Calculated properties

Calculations on SrCa₂F₆ (space group I4/mmm, No. 139) (-1% biaxial strain in the (001) plane) with PBE yield a strain perpendicular to the (001) plane of 0.572 %.

With PET-OMat-S (machine-learned potential), we obtain for CsHgSbSe3 (space group Cmc21) (+2% biaxial strain in the (100) plane) an elastic strain energy of 2.112 meV atom⁻¹ and an average in-plane stress (σxx + σyy)/2 (tensile > 0) of 0.484 GPa.

Calculations on Sn₂GeSe₃ (space group P3̄m1, No. 164) (+1.5% biaxial strain in the (10-10) plane) with PET-OMAD-S (machine-learned potential) yield an elastic strain energy of 2.538 meV atom⁻¹ and an average in-plane stress (σxx + σyy)/2 (tensile > 0) of 1.092 GPa.

Calculations on beta-NaS (space group P63/mmc) with PBEsol yield a CBM effective mass of 0.47 m0.

With LDA, we obtain for zinc selenide (space group P6₄22, No. 181) (remark: without LO-TO splitting) a highest optical phonon frequency at Γ of 249 cm^-1. Measurements on ZnSe (zinc blende, F-43m) find a highest zone-centre phonon of 205 cm⁻¹ (powder, 300 K, Raman scattering).

Calculations on NbTi2W3N6 (space group P3m1) (at 7.5 GPa) with r2SCAN yield a density of states N(E) averaged over approximately EF ± 0.4 eV of 0.384 states/eV per atom.

With RPBE, we obtain for MnRhNiSi (space group F4̄3m, No. 216) a lowest zone-center optical phonon frequency (negative if imaginary) of 145.1 cm^-1.

With MS2, we obtain for β-silicon nitride (started as P63) a formation energy per atom of -1.18 eV/atom. Measurements on it find a formation enthalpy of -828 kJ/mol (powder, 298.15 K, fluorine combustion calorimetry).

With HSE03, we obtain for ordered AlP₀.₅As₀.₅ (space group R3m, No. 160) (on the lattice of Ga2PAs) a theoretical bandgap energy of 1.85 eV.

Calculations on ZrAg (space group R3̄m, No. 166) with r2SCAN yield a density of states N(E) averaged over approximately EF ± 0.2 eV of 1.010 states/eV per atom, a mean Fermi speed of 3.975 10⁵ m/s and an energy relative to the P4/nmm phase of 262.7 meV atom⁻¹.

Calculations on Sn₃GeSi₈ (space group Cm, No. 8) with PET-OMAD-S (machine-learned potential) yield a mean atomic volume of 23.4 Å³ per atom.

With PBEsol, we obtain for B₆N₅P (space group Cm, No. 8) (+2% biaxial strain in the (010) plane) a mean atomic volume of 7.0 Å³ per atom.

With LDA, we obtain for Li₂AgBi (space group F4̄3m, No. 216) a density of states N(E) averaged over approximately EF ± 0.2 eV of 0.075 states/eV per atom.

Calculations on YBaCuFeO5 (space group P4mm) (-1.5% uniaxial strain along [001]) with MACE-MPA-0 (machine-learned potential) (remark: doubtful: it relaxed to a cell whose proportions differ from the given one's by over 8%) yield an elastic strain energy of 0.736 meV atom⁻¹ and a σ_uniaxial (tensile > 0) of -1.105 GPa.

Calculations on Ir₅Co₃Al₈ (space group Amm2, No. 38) (+1% biaxial strain in the (100) plane) with PBE yield a density of states N(E) averaged over approximately EF ± 0.4 eV of 0.306 states/eV per atom.

With Stillinger-Weber (force field), we obtain for ordered Hg₀.₅Zn₀.₅S (space group Cm, No. 8) a mean atomic volume of 22.4 Å³ per atom.

With r2SCAN, we obtain for HfWN (space group Cm, No. 8) (on the lattice of TiWN) a density of states N(E) averaged over approximately EF ± 0.2 eV of 0.256 states/eV per atom.

With PBEsol, we obtain for Ca₂Pb₃Sn₃ (space group P4̄m2, No. 115) a ρ of 8.069 g/cm3, an average nearest-neighbor distance ⟨dNN⟩ of 3.362 Å, a length of lattice vector a of 4.774 Å, a lattice parameter c of 9.553 Å and a mean distance between the tin site and the 12 closest atoms of 3.372 Å.

With PBEsol, we obtain for Na2Mn2AsSb (space group P4mm) (-1.2% uniaxial strain along [110]) a magnetic moment per atom of 0.00 μB per atom.

With PBEsol, we obtain for BaAl₂HfO₆ (space group R32, No. 155) a length of lattice vector a of 5.340 Å, a lattice parameter c of 13.11 Å, a ρ of 7.170 g/cm3 and an average nearest-neighbor distance ⟨dNN⟩ of 1.993 Å.

With HSEsol, we obtain for Ba2ZrTiO6 (space group P4mm) (started as P4mm) a theoretical minimum direct energy gap of 3.840 eV.

With optB88-vdW, we obtain for a two-dimensional crystal of GeBi₂Te₄ (+0.8% biaxial strain in its plane) (remark: doubtful) an ionization energy of 5.50 eV.

Calculations on YScN₂ (space group P3m1, No. 156) (-1% biaxial strain in the (0001) plane) with PBEsol yield a strain perpendicular to the (0001) plane of 0.488 %.

With PBE+D3(BJ), we obtain for B₄N₃Sb (space group Pmm2, No. 25) (remark: doubtful) a lattice parameter c of 6.290 Å and a mean distance between the antimony site and the 3 closest atoms of 2.315 Å.

With Stillinger-Weber (force field), we obtain for ordered ZnS₀.₅Te₀.₅ (space group P4̄m2, No. 115) (-2.25% biaxial strain in the (110) plane) (remark: without LO-TO splitting) a highest optical phonon frequency at Γ of 430 cm^-1.

Calculations on In₅BN₆ (space group R3, No. 146) with MACE-MPA-0 (machine-learned potential) yield a formation energy per atom of 0.04 eV/atom.

Calculations on ordered Sn₀.₅Ge₀.₅O (space group P4mm, No. 99) with PBE0@PBE yield a theoretical bandgap energy of 1.96 eV.

Calculations on zirconia (space group P4₂/nmc, No. 137) (at 7.5 GPa) with r2SCAN yield a mean atomic volume of 10.9 Å³ per atom. In the lab, ZrO2 (P42/nmc) at ambient pressure shows a volume of 11.16 Å³/atom (diffraction).

With AIREBO (force field), we obtain for cubic diamond (carbon) (+0.5% biaxial strain in the (111) plane) a mean atomic volume of 5.7 Å³ per atom. In experiments on unstrained C (Fd-3m), the volume is 5.67 Å³/atom (diffraction).

With LDA, we obtain for BAl₃Sb₄ (space group P4̄m2, No. 115) a mean atomic volume of 25.8 Å³ per atom.

Calculations on CoPdGeSi (space group Pmn2₁, No. 31) with PBE (remark: doubtful: it includes the strain energy of another functional's geometry) yield a formation energy per atom of -0.31 eV/atom.

With LAK, we obtain for Ga₂AlSb₃ (space group P3m1, No. 156) (P3m1 order with 33% unlike pairs) a theoretical minimum direct energy gap of 0.497 eV.